v2-sregTM predicts that Ti2RhPtGa2 in P-6m2 (+0.8% equibiaxial strain in (0001)) has a theoretical band gap E_g of 0.00 eV.
DFT (LDA) gives sulvanite-type Cu3TaTe4 (remark: doubtful: it includes the strain energy of another functional's geometry) an E_f of -0.15 eV atom⁻¹.
BEEF-vdW gives Ga4AlP4As in Imm2 (+1.6% equibiaxial strain in (010)) a V/N of 22.1 Å3/atom.
Experiment gives SnO2 (P42/mnm) a band gap of 3.6 eV (n-type). GLLB-SC predicts that SnO2 in I-42d has a theoretical band gap E_g of 5.25 eV.
r2SCAN+D4 predicts that Ag3PS4 in Pmn21 (-0.5% equibiaxial strain in (100)) has a strain energy E_s of 0.262 meV per atom and an average in-plane stress (tensile positive) of -0.405 GPa.
PET-OMat-S (machine-learned potential) gives Si2CGe in I-42d (-0.75% equibiaxial strain in (001)) a V/N of 15.0 Å3/atom.
In experiments on unstrained Si (Ia-3), the volume is 18.26 Å³/atom (diffraction). TPSS gives Si-III (uniaxial strain ∥ [001]: +3%) a V/N of 18.5 Å3/atom.
mBEEF gives MnPt4 in I4/m (remark: not the ground state) a net magnetic moment μ of 0.91 μB per atom.
mBJ predicts that BaCdOSe in P63mc has a theoretical minimum vertical band gap of 2.997 eV.
DFT (LDA) gives In6PAs5 in P-4m2 (remark: doubtful: it includes the strain energy of another functional's geometry) an E_f of -0.20 eV atom⁻¹.
PBEsol+D3(BJ) gives MgBe5S2Te4 in P3m1 (uniaxial strain ∥ [0001]: -3%) a theoretical minimum vertical band gap of 1.042 eV.
PBEsol+D3(BJ)-ATM gives Al2Se2ClBr in Cm a lowest optical phonon frequency at Γ (imaginary shown as negative) of 40.18 cm^-1.
DFT-r2SCAN predicts that La2CuAgPt4Zn4 in P2/m has a crystal density of 11.50 g/cc, a mean distance to the closest neighbouring atom of 2.651 angstrom, an a of 5.452 angstrom, a unit-cell edge length b of 8.131 angstrom, a length of lattice vector c of 5.515 angstrom and an interaxial angle β in the conventional cell of 118.3 degrees.
DFT-HSE06 gives CaZr2SO8 in Cmmm a V/N of 11.3 Å3/atom.
rVV10 predicts that NOCl in P21/c (under an applied pressure of 2 GPa) has an a of 5.994 angstrom, a unit-cell edge length b of 5.519 angstrom, a length of lattice vector c of 7.645 angstrom, a crystal density of 2.152 g/cc, a mean distance to the closest neighbouring atom of 1.535 angstrom and a shortest N–neighbor distance in the first coordination shell of 1.122 angstrom.
DFT-PBEsol gives MgYScPt2 in I-4m2 a K_0 of 105 GPa.
DFT-PBEsol predicts that ZnGa2Se2S2 in C2 has a static dielectric constant ε_0 of 10.4.
rVV10 predicts that SnSeTe in P-3m1 (+3% biaxial strain in the (0001) plane, other dimensions held) has a mean distance to the closest neighbouring atom of 3.042 angstrom, a shortest Se–neighbor distance in the first coordination shell of 2.981 angstrom and a distance from selenium to the furthest atom in its first coordination sphere of 3.371 angstrom.
DFT-HSE06 gives Hf2ZnC in P63/mmc a V/N of 16.6 Å3/atom.
DFT-r2SCAN predicts that SnGe in P-6m2 (uniaxial strain ∥ [0001]: -1%) has a V/N of 28.6 Å3/atom.
As measured, GaP0.2As0.8 (alloy, F-43m) has a band gap of 1.67 eV (polycrystal, 1e+17 carriers per cm³, 300 K, direct, electroreflectance). DFT-r2SCAN gives Ga5PAs4 in I-4 a theoretical band gap E_g of 1.23 eV.
DFT-r2SCAN gives NaAg3Li2Sb2 in P3m1 a V/N of 21.1 Å3/atom.
rev-vdW-DF2 predicts that Ag3InSb2 in I4/mmm has a V/N of 23.9 Å3/atom.
MACE-MPA-0 (machine-learned potential) predicts that TiRu2Ni in P4/mmm has a V/N of 13.4 Å3/atom.